Calculated properties

rev-vdW-DF2 predicts that K₂ZnSn₂Se₆ [P4/ncc, no. 130] has a volume of 29.8 Å³ per atom. In experiments on it, the volume is 29.55 Å³/atom (293 K, diffraction).
LAK gives cobalt ferrite (CoFe₂O₄) [Imma, no. 74] a Co spin moment of 2.57 μ_B and a Fe spin moment of 3.90 μ_B.
revPBE+D3 gives molybdenum tribromide (MoBr₃) [Pmmn, no. 59] a calculated band-gap energy of 1.27 eV.
LDA gives monoclinic chromium(III) chloride a cell length a of 5.767 Å, a b of 9.978 Å, a lattice constant c of 5.929 Å and a beta of 108.16 °. Measurements on it find a = 5.967, b = 10.332, c = 6.131 Å (single crystal, 293 K, single-crystal X-ray diffraction, on the paper's own axes).
BLYP gives barium manganese arsenide (BaMn₂As₂) [I4/mmm, no. 139] a longitudinal acoustic velocity (v_L) of 3.65 km s⁻¹, a S-wave velocity V_S of 2.04 km s⁻¹ and a Debye characteristic temperature of 231 K. Experimentally, it has a Debye temperature of 246 K (tetragonal ThCr2Si2-type, calorimetric, low-temperature heat capacity).
BEEF-vdW, with its ensemble's spread gives D022 vanadium trialuminide a ΔE_f of -0.30 eV atom⁻¹. Experimentally, VAl3 (I4/mmm) has a formation enthalpy of -111 kJ/mol, or -0.288 eV per atom (at 298 K, by calorimetry).
HSE06 predicts that CaAl4O7 [C2/c] has a ΔE_f of -3.17 eV atom⁻¹. When it is measured, the formation enthalpy is -4007 kJ/mol (298 K, alkali borate solution calorimetry at 1063 K).
vdW-DF2 predicts that orthorhombic silicon diselenide has a volume of 31.3 Å³ per atom. When it is measured, the volume is 28.25 Å³/atom (diffraction).